Computed values

When trigonal RbNaZn₂As₂ in P3̄m1, No. 164 (same cell size and shape as RbNaZn₂P₂) is calculated with HSE06, the mean NN distance is 2.686 angstrom and the mean As-site bond distance (CN = 3) is 2.355 angstrom.
We ran SOGGA11 on SrBe2P2 in I4/mmm (remark: doubtful) and found that its orientationally averaged electronic relative permittivity εr,∞ is 8.972 and its n_avg (long-wavelength limit, mean over directions) is 2.995.
When hexagonal BiHBr₂ in P6₃/mmc, No. 194 is calculated with rVV10, the frequency of the lowest Γ-point optical mode (negative values denote imaginary frequencies) is -89.05 cm^-1.
When rhombohedral KN₃ in R3̄m, No. 166 is calculated with AM05, the atomic volume is 21 Å^3/atom. Experiment gives KN3 (I4/mcm) a volume of 16.62 Å³/atom (diffraction).